{"compound": "Heusler MgNi2In", "space_group": "Fm-3m", "system": "(001) biaxial strain, ε = +1.5%", "method": "PBEsol", "N(E_F) [states/eV per atom]": 0.611, "Fermi velocity averaged over the Fermi surface [10⁵ m/s]": 5.707}
{"compound": "SnHfGe2", "space_group": "R3m", "method": "PET-OMat-S (machine-learned potential)", "bulk elastic modulus [GPa]": 52}
{"compound": "D03 triiron silicide", "method": "WC", "net spin moment [Bohr magnetons per atom]": 1.25, "experiment": "saturation moment per atom 1.15 μB (D0_3, polycrystal, 300 K, MPMS magnetometry)"}
{"compound": "ceria (CeO2)", "space_group": "Fm-3m", "system": "uniaxial strain ∥ [111]: +3%", "method": "PBE+D3", "average volume per atom [Å^3/atom]": 13.6, "experiment": "unstrained CeO2 (Fm-3m): volume 13.20 Å³/atom (diffraction)"}
{"compound": "Ru2Ir5Co5", "space_group": "P3m1", "system": "(0001) biaxial strain, ε = -2.25%", "method": "r2SCAN", "electronic density of states near the Fermi level (within about 0.4 eV) [states/eV per atom]": 0.943, "spin polarization near E_F [%]": -6.92, "largest local magnetic moment (spin contribution) [Bohr magnetons]": 2.060}
{"compound": "H4SnN2F2", "space_group": "C2/m", "system": "+1.5% [001]/[010] shear strain", "method": "rev-vdW-DF2", "conduction-band effective mass [m_e]": 0.41}
{"compound": "CsMnTlO3", "space_group": "Cmcm", "method": "PBE+U", "average volume per atom [Å^3/atom]": 20.4}
{"compound": "barium aluminum tantalate", "space_group": "Fm-3m", "method": "PBE", "enthalpy of formation [eV per atom]": -2.99}
{"compound": "NaNbO3", "space_group": "R3m", "system": "+0.75% biaxial strain in the (0001) plane", "method": "r2SCAN", "energy relative to the unstrained structure [meV per atom]": 1.224, "mean in-plane stress (negative in compression) [GPa]": 2.081}
{"compound": "Co3Fe", "space_group": "C2/m", "method": "EAM (force field)", "average volume per atom [Å^3/atom]": 11.2}
{"compound": "ZrSnSSe3", "space_group": "P3m1", "system": "(0001) biaxial strain, ε = -2.4%", "method": "r²SCAN+rVV10", "conduction-band effective mass [m_e]": 0.42}
{"compound": "Cu4ClI3", "space_group": "Cm", "system": "+3.6% [001]/[010] shear strain", "method": "GFN1-xTB (tight binding)", "theoretical electronic band gap [eV]": 2.21}
{"compound": "cristobalite-type boron arsenate", "system": "(110) biaxial strain, ε = +3%", "method": "PBEsol", "lowest Γ-point phonon frequency excluding acoustic modes (imaginary reported as negative) [cm⁻¹]": 183.6, "⟨ε_∞⟩": 3.049, "directionally averaged long-wavelength refractive index": 1.746, "experiment": "unstrained BAsO4 (tetragonal, I-4): refractive index 1.68 (at 589 nm)"}
{"compound": "PtPdNi2Ge4", "space_group": "Pm", "system": "-3.6% uniaxial strain along [010], other dimensions held", "method": "PBEsol", "average nearest-neighbour interatomic distance [Å]": 2.388, "shortest Pt–neighbor distance in the first coordination shell [Å]": 2.391, "maximum first-shell Pt–neighbour separation r_max [Å]": 2.898}
{"compound": "SnPb3Se4", "space_group": "Cmmm", "system": "(001) biaxial strain, ε = -0.75%", "method": "CHGNet 0.3.0 (machine-learned potential)", "energy relative to the unstrained structure [meV per atom]": 0.240, "mean in-plane stress (negative in compression) [GPa]": -0.174}
{"compound": "Ir3CoAl6", "space_group": "P3m1", "method": "PBEsol", "average volume per atom [Å^3/atom]": 15.0}